First-principles data

AuPd2 (space group Cmcm, orthorhombic) | MACE-MPA-0 (machine-learned potential) | volume per atom: 16.4 Å3/atom
θ-TaN (space group P-6m2), (11-20) surface, 4.4 Å film | optB86b-vdW (remark: doubtful: it includes the strain energy of another functional's geometry) | E_surf: 3.65 J/m^2
NbCu3Se2S2 (space group Cmm2, orthorhombic), neutral copper vacancy (V_Cu) (site 2 of 2), 32-atom supercell, elemental reference states | DFT-PBEsol | formation energy: 1.19 eV
(001)-oriented monoclinic ZrO2 surface (space group P2_1/c, monoclinic), 7.8 Å slab | PET-OMAD-S (machine-learned potential) | E_surf: 1.44 J/m^2 [lab value: ZrO2 (monoclinic, P21/c): mean surface energy = 2.9 J/m² (surface enthalpy, hydrated surface, averaged over facets, calorimetry on nanoparticles)]
NbYBa2O6 (space group Fm-3m, cubic) | MACE-MPA-0 (machine-learned potential) | volume per atom: 15.7 Å3/atom [lab value: volume = 14.99 Å³/atom (diffraction)]
ordered Mg0.5Zn0.5Se, (11-20) thin film, slab thickness of about 10 Å | DFT-PBEsol | E_vac − E_CBM: 3.70 eV
ordered NaTa0.5Nb0.5O3 (space group R3, rhombohedral), neutral oxygen vacancy (V_O) (site 2 of 2), 40-atom supercell, elemental reference states | DFT-PBEsol (remark: doubtful: it includes the strain energy of another functional's geometry) | formation energy: 5.64 eV
(001)-oriented Co surface (space group Fm-3m, cubic), 5.2 Å slab | MEAM (force field) | E_surf: 2.15 J/m^2 [lab value: Co (Fm-3m): mean surface energy = 2.282 J/m² (high temperature, near melting point)]
ordered Sn0.2Si0.1Ge0.7 (space group Cm, monoclinic) | MACE-MPA-0 (machine-learned potential) | G_H: 29.22 GPa | VRH Young's modulus: 75.87 GPa | highest phonon frequency at q = 0 for the cell used in the calculation: 323.2 cm-1 | alloy formation enthalpy from the C2/m parent compounds SnGe4 and SnSi4: 4.787 meV atom⁻¹ | polycrystalline Poisson's ratio ν (Hill average): 0.298 | calculated Vickers hardness (empirical relation): 4.413 GPa
(101)-oriented TlSe surface (space group I4/mcm, tetragonal), 10.3 Å slab | SCAN (remark: doubtful: the cells may differ in a second way, such as a distortion that only some of them made, so their differences needn't come from the stated change) | ionization potential (IP): 5.18 eV
ordered Na2Si0.5Ge0.5S2O (space group Cm, monoclinic) | DFT-PBE | volume per atom: 21.2 Å3/atom
ordered Zr0.5Ti0.5N (space group Cmmm, orthorhombic) | SCAN | average DOS within approximately ±0.4 eV of the Fermi level: 0.393 states/eV per atom
TaSiC2 (space group R3m, rhombohedral) | DFT-PBEsol | formation energy per atom: 0.11 eV/atom
AlN (space group F-43m), (110) surface, 6.2 Å film | PBEsol+D3 | E_vac − E_CBM: 3.33 eV [lab value: AlN (wurtzite, P63mc): electron affinity = 1.9 eV (298 K)]
(100)-oriented MoTiN surface (space group I-4m2, tetragonal), 8.5 Å slab | DFT-r2SCAN | average DOS within approximately ±0.2 eV of the Fermi level: 0.674 states/eV per atom
ordered W0.5Mo0.5S2 (space group Cm, monoclinic), 2D form, 1L | r2SCAN+D3(BJ) | ionization potential (IP): 6.01 eV
Ni2Cu3 (space group Immm), (001) surface, 12.7 Å film | DFT-PBEsol (remark: doubtful: it includes the strain energy of another functional's geometry) | E_surf: 3.12 J/m^2
GaIn2P3 (space group P3m1, trigonal), neutral antisite indium on the gallium sublattice (In_Ga) (site 2 of 2), 36-atom supercell, elemental reference states | DFT-PBEsol | formation energy: 0.19 eV
WTi2Si6 (space group C222, orthorhombic), magnesium substitutional on titanium (Mg_Ti), 1 in every 8 substituted | DFT-PBEsol | cell parameter a: 4.674 Å | cell length b: 8.101 Å | length of lattice vector c: 6.515 Å | mean distance between the dopant and its 10 nearest neighbours: 2.702 Å | change in average atomic volume: 0.869 %
(11-20)-oriented GaInNAs surface (space group P3m1, trigonal), 5.6 Å slab | DFT-r2SCAN | E_vac − E_CBM: 4.62 eV
In3AsSb2 (space group Imm2), (100) surface, 9.2 Å film | PET-OMat-S (machine-learned potential) | E_surf: 0.37 J/m^2
NiTiTa2O8 (space group Imm2) | DFT-PBE | largest single-site spin moment (m_max): 1.548 μ_B
Sc2AlInO6 (space group R3) | DFT-PBE | formation energy per atom: -3.00 eV/atom
ordered Pb2Hf0.5Zr0.5SnO6 (space group Amm2, orthorhombic) | MACE-MPA-0 (machine-learned potential) | volume per atom: 14.6 Å3/atom
4H-CdI2 (space group P63mc), sheet, 2 layers | DFT (LDA) | hole effective mass (harmonic mean over directions): 0.596 m0
ordered In2S1.5Te1.5 (space group Cm, monoclinic), 2D form, thickness of 2 layers | PBE+D3(BJ) | cleavage energy: 0.38 J/m^2
ordered GeTe0.5Se0.5 (space group Pmc2_1, orthorhombic), 2D form, thickness of 3 layers | rev-vdW-DF2 | theoretical lowest direct bandgap: 0.466 eV
ScN, (001) thin film, ca. 11 Å thick, outermost scandium exchanged for indium | DFT-HSE06 | E_vac − E_CBM: 3.20 eV
CaCd2As2 (space group P-3m1), (11-20) surface, 8.7 Å film | DFT-PBEsol | E_surf: 0.72 J/m^2
Sc2LuN3 (space group P-3m1, trigonal) | DFT-PBEsol | volume per atom: 11.8 Å3/atom
ordered Ti0.5Zr0.5O2 (space group I-4m2, tetragonal) | DFT-PBEsol | cell parameter a: 3.887 Å | length of lattice vector c: 10.14 Å | crystallographic density D_x: 4.400 g/cm³ | average nearest-neighbor distance: 1.980 Å | average distance between Ti and its 6 nearest neighbours: 1.974 Å [lab value: Ti0.5Zr0.5O2 (orthorhombic, Pbcn): density = 5.15 g/cm³ (theoretical density from unit cell)]
ordered Mg0.2Zn0.8O (space group I4/mmm, tetragonal), gallium substitutional on zinc (Ga_Zn) (site 2 of 2), 1 in every 20 substituted | DFT-r2SCAN (remark: doubtful) | ΔE_sub: 0.78 eV